{"formula": "Sc3InN4", "sg": "R-3m", "xc": "DFT-LDA", "calculated lowest direct band-gap energy E_dir [eV]": 1.543}
{"formula": "chalcopyrite MgSiN2", "sg": "I-42d", "case": "(110) surface, 8.1 Å film", "xc": "DFT (PBEsol)", "calculated lowest direct band-gap energy E_dir [eV]": 2.679, "measured": "MgSiN2 (Pna21): smallest direct gap = 6.35 eV (film, optical transmittance)"}
{"formula": "matlockite-type SrFI", "case": "atomically thin sheet, 2 ML", "xc": "PBE+D3(BJ)", "calculated lowest direct band-gap energy E_dir [eV]": 4.481}
{"formula": "Bi3SbTe6", "sg": "Pm", "case": "sheet, 1 layer", "xc": "HSE06@PBE", "calculated lowest direct band-gap energy E_dir [eV]": 1.521}
{"formula": "ordered In0.5Ga0.5N", "sg": "Cm", "case": "(010) face, 8.4 Å thin film", "xc": "r2SCAN+D3(BJ)", "calculated lowest direct band-gap energy E_dir [eV]": 1.091, "measured": "In0.5Ga0.5N (alloy, wurtzite, P63mc): band gap = 1.75 eV (film, 295 K, optical absorption)"}
{"formula": "ordered Cd0.5Zn0.5Cl2", "sg": "C2/m", "xc": "RPBE+D3", "calculated lowest direct band-gap energy E_dir [eV]": 4.070}
{"formula": "aluminium oxide", "sg": "R3m", "case": "(11-20) face, 4.5 Å thin film", "xc": "HSE06@PBE", "calculated lowest direct band-gap energy E_dir [eV]": 4.854, "measured": "bulk Al2O3 (corundum, R-3c): band gap = 9.1 eV (300 K, normal-incidence specular reflectance)"}
{"formula": "cuprite dicopper oxide", "case": "(111) face, 7.3 Å thin film", "xc": "HSE03", "calculated lowest direct band-gap energy E_dir [eV]": 1.730, "measured": "bulk Cu2O (Pn-3m): band gap = 2.1 eV (direct)"}
{"formula": "GeSi2N4", "sg": "P21/m", "case": "(010) face, 4.5 Å thin film", "xc": "PBE0@PBE", "calculated lowest direct band-gap energy E_dir [eV]": 2.646}
{"formula": "thortveitite (scandium pyrosilicate)", "xc": "DFT (PBE)", "calculated lowest direct band-gap energy E_dir [eV]": 4.612}
{"formula": "aluminium nitride", "sg": "F-43m", "case": "(110) face, 6.2 Å thin film", "xc": "HSE06 hybrid DFT", "calculated lowest direct band-gap energy E_dir [eV]": 3.948, "measured": "AlN (F-43m): smallest direct gap = 5.93 eV (film, spectroscopic ellipsometry)"}
{"formula": "ordered Ga0.2Al0.8N", "sg": "C2/m", "xc": "DFT-LDA", "calculated lowest direct band-gap energy E_dir [eV]": 3.491}
{"formula": "SnGe2SeTe2", "sg": "Cm", "case": "(010) face, 8.3 Å thin film", "xc": "HSE06@PBE", "remark": "doubtful", "calculated lowest direct band-gap energy E_dir [eV]": 1.136}
{"formula": "In2AlP2As", "sg": "Imm2", "case": "(100) face, 8.3 Å thin film", "xc": "HSE06@PBE", "calculated lowest direct band-gap energy E_dir [eV]": 2.105}
{"formula": "strontium magnesium nitride (SrMg2N2)", "sg": "P-3m1", "case": "(11-20) face, 5.5 Å thin film", "xc": "DFT (PBEsol)", "remark": "doubtful: the gap is so narrow that the bands may be crossed or inverted", "calculated lowest direct band-gap energy E_dir [eV]": 0.079}
{"formula": "In3PAsSb", "sg": "Imm2", "case": "(100) face, 4.4 Å thin film", "xc": "HSE06 hybrid DFT", "calculated lowest direct band-gap energy E_dir [eV]": 1.708}